CaAu4P2 (space group Cmmm)
functional: HSE06
theoretical band gap: 0.0 eV

monoclinic CoCu<sub>3</sub>Ni (space group Cm)
functional: r²SCAN
net moment: 0.5 μB per atom

GdAu2Li (space group Fm-3m)
functional: PBEsol
volume: 20 Å³ per atom

triclinic Hf<sub>2</sub>Rh<sub>3</sub>RuZr<sub>2</sub> (space group P1)
functional: vdW-DF3-opt2
theoretical band gap: 0.0 eV

Ni2AuTe6 (space group P-31m)
functional: HSE06
theoretical band gap: 0.0 eV

orthorhombic O<sub>3</sub>PbRu (space group Pnma), at 8 GPa
functional: HSE06
net moment: 0.4 μB per atom

monoclinic indium disilicate (In<sub>2</sub>Si<sub>2</sub>O<sub>7</sub>) (space group C2/m), -0.8% uniaxial strain along [001]
functional: r²SCAN
volume: 12 Å³ per atom
lab value: unstrained In2Si2O7 (C2/m): volume 11.89 Å³/atom (300 K, diffraction)

monoclinic Ca<sub>4</sub>GeSe<sub>6</sub>Sn (space group C2/m)
functional: revTPSS
remark: doubtful: it includes the strain energy of another functional's geometry
energy of formation: -1.5 eV per atom